First-principles data

r2SCAN+rVV10 gives Cu2O4Y in I41/a, no. 88 a mean atomic volume of 11 Å^3/atom.

r2SCAN gives Rb2PtF6 in P-3m1 a mean atomic volume of 16 Å^3/atom.

r2SCAN predicts that B3N6NaSr4 in Im-3m, no. 229 has a mean atomic volume of 15 Å^3/atom. Experimentally, it has a volume of 15.48 Å³/atom (diffraction).

r2SCAN gives RbAu2Zn3 in P6/mmm a mean atomic volume of 21 Å^3/atom.

r2SCAN predicts that Y2OsSi2 in C2/m has a mean atomic volume of 20 Å^3/atom.

r2SCAN gives Al3CuMg3Si2 in P-6, no. 174 a mean atomic volume of 17 Å^3/atom.

LDA predicts that LuNa5O16W4 in C2/m, no. 12 has a mean atomic volume of 14 Å^3/atom. In experiments on LuNa5O16W4 (I41/a), the volume is 14.07 Å³/atom (300 K, diffraction).

r2SCAN predicts that F5HfK in Cmcm, no. 63 has a mean atomic volume of 17 Å^3/atom.